Q: What does PET-OMat-S (machine-learned potential) give for NiIn2 (space group I4/mcm)?
A: The lowest optical phonon frequency at Γ (imaginary shown as negative) is 64.16 cm⁻¹.

Task: estimate the DFT (PBEsol) result for CaLaPt4 (space group Immm) (remark: without LO-TO splitting).
Answer: highest Γ-point phonon frequency 199 cm⁻¹

Task: estimate the DFT (PBEsol) result for Mg2Si2AsP3 (space group C2).
Answer: bulk modulus 72 GPa

Q: What does RPA@r2SCAN give for ZrGaZn2 (space group I4/mmm) (remark: doubtful: it includes the strain energy of another functional's geometry)?
A: The enthalpy of formation is -0.23 eV atom⁻¹.

Q: What does r2SCAN meta-GGA give for TiCoIrAl (space group Pmmm) (using the TiCoNiAl cell parameters)?
A: The calculated energy gap is 0.00 eV.

Task: estimate the r2SCAN meta-GGA result for RuSn4P4 (space group P1) (remark: without LO-TO splitting).
Answer: highest Γ-point phonon frequency 361 cm⁻¹

Task: estimate the rVV10 result for PtPdSe4 (space group P2_1/c) (+4.5% (001) biaxial strain, out-of-plane dimension fixed) (remark: without LO-TO splitting).
Answer: highest Γ-point phonon frequency 214 cm⁻¹

Q: What does HSE06 hybrid DFT give for Na2YbCl4 (space group I4/mmm)?
A: The volume per atom is 30.5 Å^3/atom.

Task: estimate the DFT-LDA result for YScGe2 (space group Amm2).
Answer: average DOS within approximately ±0.2 eV of the Fermi level 0.508 states/eV per atom and mean Fermi speed 4.438 10⁵ m/s

Q: What does DFT-LDA give for RbLaSeTe (space group R3m)?
A: The volume per atom is 34.7 Å^3/atom.

Q: What does MS-B86bl give for AlBiS2 (space group P2/c)?
A: The average DOS within approximately ±0.2 eV of the Fermi level is 0.118 states/eV per atom.

Task: estimate the DFT (PBEsol) result for Ti3Pd5 (space group P4/mmm) (+3% (001) biaxial strain, out-of-plane dimension fixed).
Answer: lowest optical phonon frequency at Γ (imaginary shown as negative) 55.14 cm⁻¹

Q: What does SOGGA11 give for BaRhSi2 (space group R-3m)?
A: The volume per atom is 22.3 Å^3/atom.

Q: What does rVV10 give for Mo3SnS7Se (space group P3m1)?
A: The average DOS within approximately ±0.4 eV of the Fermi level is 0.092 states/eV per atom, the C11 is 176.3 GPa, the C12 is 54.74 GPa, the C13 is 13.16 GPa, the C33 is 54.65 GPa and the C44 is -0.43 GPa.

Q: What does HSE06 hybrid DFT give for Sn2GeSi (space group Pmm2) (+0.75% biaxial strain in the (001) plane)?
A: The energy relative to the unstrained structure is 0.982 meV atom⁻¹ and the average of the two in-plane principal stresses (tension taken as positive) is 0.757 GPa.

Q: What does HSE06 hybrid DFT give for Mg4RhNi (space group P4/mmm)?
A: The enthalpy of formation is -0.33 eV atom⁻¹.

When KSbS2 (C2/c) is measured, the band gap is 1.67 eV (polycrystal, 300 K, database entry flagged as not calculated).
Task: estimate the B1WC result for KSbS2 (space group C2/c).
Answer: calculated energy gap 2.40 eV

Task: estimate the HSE06 hybrid DFT result for Ni3Pb (space group Pm-3m).
Answer: calculated energy gap 0.00 eV

Q: What does DFT (PBEsol) give for Cu2SiS2Se (space group Imm2)?
A: The lowest optical phonon frequency at Γ (imaginary shown as negative) is 70.46 cm⁻¹, the Tr(κ_L)/3 at 300 K is 6.262 W m⁻¹ K⁻¹ and the average lattice thermal conductivity of the isotopically pure crystal at 300 K is 6.331 W m⁻¹ K⁻¹.

Task: estimate the MACE-MPA-0 (machine-learned potential) result for WV2Cr (space group P4mm).
Answer: Γ-point frequency of the computational cell's topmost phonon branch 314.9 cm⁻¹

Task: estimate the r2SCAN+D3(BJ) result for GeH3Cl (space group Cmc2_1) (pressure: 1.5 GPa) (remark: without LO-TO splitting).
Answer: highest Γ-point phonon frequency 2258 cm⁻¹

Task: estimate the HSE06 hybrid DFT result for Nb2AlC (space group Cm).
Answer: average DOS within approximately ±0.4 eV of the Fermi level 0.286 states/eV per atom

Task: estimate the PBEsol+DMFT result for Zr2PdSb3 (space group P-4m2).
Answer: largest lasting magnetic moment of any d shell in the paramagnetic regime 0.027 μB, maximum instantaneous local moment of a d shell 0.752 μB and quasiparticle mass enhancement 1/Z 1.007

Task: estimate the DFT (PBEsol) result for Cu3RhAl4 (space group Cmmm).
Answer: bulk modulus 154 GPa